Computed values

With DFT-PBEsol, we obtain for VSn in I4/mmm a density of states within about 0.2 eV of the Fermi level of 0.764 states/eV per atom and a mean Fermi velocity of 3.091 10⁵ m/s. Calculations on Ti2TaS2Se4 in P3m1 with HSE06+D3(BJ) yield a theoretical band gap of 0.00 eV. Calculations on LaFI2 in R3m with HSE06+D3 (remark: doubtful: two programs disagree under rev-vdW-DF2) yield a mean electron effective mass of 0.84 electron masses. With DFT-r2SCAN, we obtain for TiNb4 in I4/m a density of 7.827 g/cm³, a mean distance to the nearest neighbour of 2.810 Å, a lattice constant a of 7.344 Å, a lattice constant c of 3.300 Å and a mean distance from the Ti site to its 8 nearest neighbours of 2.889 Å. Calculations on C16H11IO in P1 with rVV10 yield a theoretical band gap of 1.96 eV. Calculations on Sr2Pt6Sn in C2/m with DFT-PBEsol yield a lowest optical phonon at the zone centre (negative if imaginary) of 66.07 cm⁻¹. Calculations on indium(III) oxide in Cmc21 (-1.5% biaxial strain in the (001) plane) with DFT-HSE06 yield a theoretical band gap of 2.77 eV. When unstrained In2O3 (cubic bixbyite, Ia-3) is measured, the optical gap is 3.75 eV. With DFT-r2SCAN, we obtain for CaCu5-type lanthanum pentanickel in P6/mmm (remark: doubtful: it includes the strain energy of another functional's geometry) a formation energy of -0.25 eV per atom. Experimentally, it has a formation enthalpy of -161.4 kJ/mol (298 K, Al solution calorimetry). With DFT-HSE06, we obtain for KRhCl6 in R-3 (remark: doubtful: a missing or small moment may come from starting with too little spin, or none) a theoretical band gap of 0.00 eV. With LDA+U, we obtain for C6H14Fe2N4O4Se2 in P-1 a hole mass (harmonic mean over directions) of 2.551 m_e. With DFT-PBEsol, we obtain for CaAgSb in Pnma a reflectance at 589 nm of 48.28 %, a refractive index at 589 nm of 4.548, an extinction coefficient at 589 nm of 2.095, a refractive index at 193 nm of 1.284 and an extinction coefficient at 193 nm of 1.839. With DFT-HSE06, we obtain for La3CdO in Pm-3m (on the lattice of La3ZnO) a density of states within about 0.2 eV of the Fermi level of 0.453 states/eV per atom. Calculations on AgCuAl2S4 in I-42m (+0.5% biaxial strain in the (001) plane) with DFT-HSE06 yield a volume of 19.9 Å³ per atom. Calculations on LiNbO3-type zinc metastannate with BEEF-vdW yield a volume of 11.9 Å³ per atom. Calculations on VWO4 in Pmc21 (on the lattice of TiVO4) with r2SCAN-L yield a density of states within about 0.4 eV of the Fermi level of 0.375 states/eV per atom, a spin polarisation near the Fermi level of 42.64 % and a largest spin moment on one atom of 1.708 μB. Calculations on Sc3RhGaAl2SnGe in Imm2 with PET-MAD-S 1.6 (machine-learned potential) yield a shear modulus (Hill average) of 57.97 GPa, a Young's modulus (Hill average) of 143.9 GPa, a highest zone-centre vibration of the computed cell of 370.3 cm⁻¹, an energy relative to the Pm order of 7.372 meV/atom, a Poisson's ratio (Hill average) of 0.241 and a longitudinal speed of sound in a polycrystal of 5.532 km/s. With DFT-r2SCAN, we obtain for Ga2B3N3P2 in I-4m2 a reflectance at 589 nm of 19.27 %, a refractive index at 193 nm of 2.804 and an extinction coefficient at 193 nm of 1.841. With DFT-r2SCAN, we obtain for YUO4 in P4/mmm (+0.8% biaxial strain in the (001) plane) a net magnetic moment of 0.17 μB per atom. Calculations on BaCu2Se2 in Pnma (+2.4% biaxial strain in the (001) plane) with MACE-MPA-0 (machine-learned potential) yield a volume of 23.1 Å³ per atom. In experiments on unstrained BaCu2Se2 (Pnma), the volume is 21.75 Å³/atom (diffraction). With DFT-r2SCAN, we obtain for Hf4NbC4 in I4/m (-3% biaxial strain in the (001) plane, other dimensions held) a mean distance to the nearest neighbour of 2.165 Å, a shortest distance from Hf to its first shell of neighbours of 2.162 Å and a longest distance from Hf to its first shell of neighbours of 2.310 Å. With DFT-PBEsol, we obtain for RaCrS2 in P4/nmm (+4.5% biaxial strain in the (001) plane) a strain normal to the (001) plane of -1.507 %. Calculations on Li2SiSeO6 in R3 (on the lattice of Li2SiTeO6) with DFT-HSE06 yield a mean electron effective mass of 0.70 electron masses. Calculations on BiTeF in P63mc with PET-MAD-S 1.6+D3(BJ) (machine-learned potential) (remark: without LO-TO splitting) yield a highest zone-center phonon frequency of 214 cm⁻¹. Calculations on SrGaBO4 in Pnma with DFT-HSE06 yield a theoretical band gap of 5.41 eV.